First-principles data

Q: What does DFT (PBE) give for GaIn2BP4 (Pm) (+1.5% shear strain between [010] and [001]) (remark: doubtful: the gap is so narrow that the bands may be inverted)?
A: The CBM effective mass is 0.14 mₑ.

Task: estimate the HSE06@PBE result for α-ZnSO4 (-0.8% uniaxial strain along [010]) (remark: doubtful: the cell may not be fully relaxed).
Answer: theoretical band gap 6.2 eV

Task: estimate the DFT-LDA result for ZrWSe2Te2 (P3m1).
Answer: DOS within ~0.2 eV of EF 0.464 states/eV per atom

Task: estimate the DFT (PBE) result for cubic PbHfO3 (Pm-3m) (started as Pmmm).
Answer: formation enthalpy -2.5 eV/atom

Task: estimate the PET-OMat-S (machine-learned potential) result for PdIr (R-3m).
Answer: volume 15 Å3/atom

Q: What does DFT (PBEsol) give for AlGa5N6 (Cm)?
A: The CBM effective mass is 0.20 mₑ.

Q: What does DFT (PBEsol) give for Pb2HfSnO6 (Pmm2) (remark: doubtful)?
A: The direction-averaged hole mass mh (harmonic mean) is 0.680 mₑ.

Task: estimate the PET-OMAD-S (machine-learned potential) result for ScCu2GaO4 (P312) (+1.5% biaxial strain in the (0001) plane).
Answer: E(ε) − E(0) 3.857 meV per atom and half-trace of the in-plane stress tensor (compression negative) 3.403 GPa

Q: What does DFT (PBEsol) give for AlBNP (Cm) (+0.5% uniaxial strain along [001])?
A: The DOS within ~0.2 eV of EF is 0.129 states/eV per atom, the E(ε) − E(0) is 0.183 meV per atom and the σ_uniaxial (tensile > 0) is 1.088 GPa.

Q: What does GW (G₀W₀@PBE) give for Al4AsPSb2 (Pm) (at 4.5 GPa)?
A: The theoretical band gap is 1.1 eV.

Experimentally, SrFe2P2 (I4/mmm) has a = 3.825, c = 11.612 Å (crystal structure determination).
Task: estimate the DFT (PBEsol) result for SrFe2P2 (I4/mmm).
Answer: calculated density 5.470 g/cm3, average nearest-neighbor distance ⟨dNN⟩ 2.374 angstrom, a 3.780 angstrom, c-axis length 11.10 angstrom and mean Sr-site bond distance (CN = 22) 3.410 angstrom

Task: estimate the DFT (PBEsol) result for PdNiSi2 (P2_1/m) (-0.75% biaxial strain in the (001) plane).
Answer: DOS within ~0.2 eV of EF 0.321 states/eV per atom, E(ε) − E(0) 1.324 meV per atom and half-trace of the in-plane stress tensor (compression negative) -2.002 GPa

Task: estimate the PBE+D3(BJ) result for InGaSe2 (P-6m2) (+1.6% biaxial strain in the (0001) plane).
Answer: volume 28 Å3/atom

Q: What does DFT-LDA give for Ge9Si (R3m) (+1.5% shear strain between [1-100] and [0001])?
A: The average nearest-neighbor distance ⟨dNN⟩ is 2.418 angstrom, the minimum distance from Ge to its nearest neighbors is 2.386 angstrom and the longest center-to-vertex distance in the Ge coordination polyhedron is 2.442 angstrom.

Task: estimate the rigid-ion Morse (force field) result for MgZnSiO4 (I212121).
Answer: minimum optical phonon frequency ω_min at the Γ point (imaginary modes negative) 100.5 cm-1

Q: What does DFT (PBE) give for Be2RuPt (P4/mmm)?
A: The DOS within ~0.2 eV of EF is 0.595 states/eV per atom and the average band velocity magnitude at EF is 4.943 10⁵ m/s.